Calculated properties

## Au1 Gd1 Zn2 [Fm-3m]
r²SCAN results
magnetic moment: 0.00 μB per atom

## Cu1 Fe2 Li1 Se4 [I-4]
r2SCAN+rVV10 results
largest atomic moment: 3.45 μB
magnetisation: 0.00 T
lead of parallel spins over the best other order: -421 meV per magnetic atom

## K2HfO3 [C2/m]
r²SCAN results
volume: 15.2 Å³ per atom

## 2H-AgGaO2 [P63/mmc]
HSE06 results
computed least direct gap: 3.45 eV
density: 7.23 g/cm³
energy above competing phases: -36 meV/atom
lab value: AgGaO2 (β, Pna21): band gap = 2.1 eV

## LiCrMoCl7 [P2/c]
r²SCAN results
largest atomic moment: 2.68 μB
magnetisation: 0.13 T
lead of parallel spins over the best other order: -93 meV per magnetic atom

## Ni7 O8 [Cmmm]
r2SCAN+U results
computed band gap: 0.37 eV

## Hf6 Pd1 Sb1 [Pm-3]
r²SCAN results
magnetic moment: 0.00 μB per atom

## O6 Pd3 Te1 [R-3m]
HSE06+D3 results
formation energy: -0.54 eV per atom

## ZnHfO3 [R-3]
r²SCAN results
computed band gap: 4.61 eV

## RbAu [Pm-3m]
r2SCAN+rVV10 results
volume: 32.7 Å³ per atom
lab value: volume = 34.64 Å³/atom (diffraction)

## Nb1 O4 V1 [I41md]
r²SCAN results
magnetic moment: 0.33 μB per atom

## manganese trifluoride [R-3c]
r²SCAN results
density: 3.41 g/cm³
energy above competing phases: -83 meV/atom
cohesive energy: 4.31 eV/atom
states at Fermi level: 0.14 per eV per atom
lab value: MnF3 (C2/c): cohesive energy = 4.12 eV per atom (heats of formation); MnF3 (triclinic, distorted rhombohedral, P-1): density = 3.66 g/cm³ (powder, X-ray diffraction)